Sr₂Si₃O₈ in P2₁/c; G0W0 from r2SCAN; computed smallest vertical QP gap minus fundamental QP gap (G₀W₀ without e–h interaction) 0.00 eV
barium yttrium oxide (BaY₂O₄) in Pnma; r2SCAN meta-GGA; average electron effective mass 0.67 m_0
ReTa₃ in Fm3̄m; r2SCAN meta-GGA; formation energy per atom -0.25 eV atom⁻¹
siliceous ferrierite (SiO2) in Immm; r2SCAN (on a learned potential's structures, which DFT didn't relax again where its forces were small, with any size correction from that potential's own relaxations) (remark: here with no correction for the supercell's size); copper interstitial migration energy along the most favorable pathway 1.19 eV
WVTi₂ in Fm3̄m, (311) surface; r2SCAN+rVV10; surface energy γ 2.68 J m⁻²
MnB₃ in C2/m; r2SCAN meta-GGA; volume per atom 7.6 Å3/atom
1T'-TaTe2 in C2/m; r2SCAN+D4; magnetic moment 0.00 Bohr magnetons per atom
Zn3BeSe4 in I-42m; r2SCAN+rVV10; mass density 5.16 g cm⁻³; energy relative to competing phases 9 meV per atom; cohesive energy E_c 3.32 eV atom⁻¹
Li₂SiSe₃ in Cmc2₁; r2SCAN+rVV10; formation energy per atom -0.98 eV atom⁻¹
FeZr4Ru3Te4 in P-43m; DD-RSH-CAM; computed DD-RSH-CAM band gap 1.45 eV
Sr₂MnGe₃P₆O₂₄ in P1̄; r2SCANh; computed band gap 5.51 eV
In₂₆WLiP₂₆ in F4̄3m; r2SCAN+rVV10; volume per atom 25.6 Å3/atom
AlCdCuS₃ in Cm; r2SCAN meta-GGA; formation energy per atom -0.89 eV atom⁻¹
LaAl2N3 in Cmc21, (100) surface; HSE06, as a correction to r2SCAN (remark: from the mean of two faces 2.1 eV apart; about 0.6 eV more on a face of like energy); depth of the HSE06 conduction band minimum below the vacuum level 1.49 eV; ionisation energy (IE) of the most stable crystal face calculated with HSE06 4.27 eV
Os₂RuZr₃B₃ in Pmma, (101) surface; r2SCAN meta-GGA; surface energy γ 3.06 J m⁻²
TaSeS in Pnma, (100) surface; r2SCAN+rVV10; ionisation energy 5.85 eV
Ga₇Pd₃La₂ in P6̄m2; r2SCAN meta-GGA; formation energy per atom -0.70 eV atom⁻¹
pyrochlore-type lanthanum zirconate; r2SCAN meta-GGA; mass density 6.01 g cm⁻³; energy relative to competing phases -57 meV per atom; cohesive energy E_c 7.36 eV atom⁻¹ [experiment: density = 6.0941 g/cm³ (pyrochlore, ceramic, theoretical density from XRD cell, X-ray lattice parameter)]
AlBaKTe₃ in Pnma; r2SCAN+rVV10; incompressibility 22 GPa
C₁₂As₄N₁₂F₃₁I in P1, (100) surface; r2SCAN+rVV10; surface energy γ 0.10 J m⁻²
aluminium fluoride (AlF₃) in Fd3̄m; r2SCAN meta-GGA; volume per atom 14.0 Å3/atom [experiment: AlF3 (R-3c): volume = 10.92 Å³/atom (diffraction)]
SrGeO3 in Pm-3m; the study of doping limits (r2SCAN, against HSE06's band edges); lowest Fermi level attainable by p-type doping, referenced to the VBM 0.94 eV; n-type pinning energy below the CBM -1.69 eV
KNa3Ga4Te8 in Cc; r2SCAN+rVV10; volume per atom 31.8 Å3/atom
Al₂CuMgGeAs₃S₂ in C222; r2SCAN meta-GGA; shear modulus G 34 GPa; modulus of elasticity in tension 88 GPa
Bi2Hf35Ti11O96 in Cm; r2SCAN meta-GGA; volume per atom 11.1 Å3/atom
V₁₇TmB₃₆ in Pmmm; r2SCAN meta-GGA; mass density 5.50 g cm⁻³; energy relative to competing phases 17 meV per atom; electronic density of states at the Fermi level N(E_F) 0.39 per eV per atom
In4AsP3 in P63mc; r2SCAN+rVV10; volume per atom 26.1 Å3/atom
Sc₃Cs₂O₂N₂ in P2₁/m; r2SCAN meta-GGA; volume per atom 31.2 Å3/atom
Ru₂LuHo₂Si₃ in Cmcm; r2SCAN meta-GGA; mass density 8.82 g cm⁻³; energy relative to competing phases 0 meV per atom; electronic density of states at the Fermi level N(E_F) 0.36 per eV per atom
CuBiOI₂ in R3m; HSE06+D3; magnetic moment 0.00 Bohr magnetons per atom
TiNi2Si2 in I4/mmm; r2SCAN meta-GGA (remark: the magnetic order is undecided); largest local moment 0.12 μ_B; μ_0M_s 0.07 T; modulus of the electron spin polarization P(E_F) 15 %; magnetic energy difference ΔE = E_other − E_FM (lowest-energy other order) 1 meV per magnetic atom
Zr₁₉Te₂₀ in R3m, (0001) surface; DFT (PBEsol); surface energy γ 0.14 J m⁻²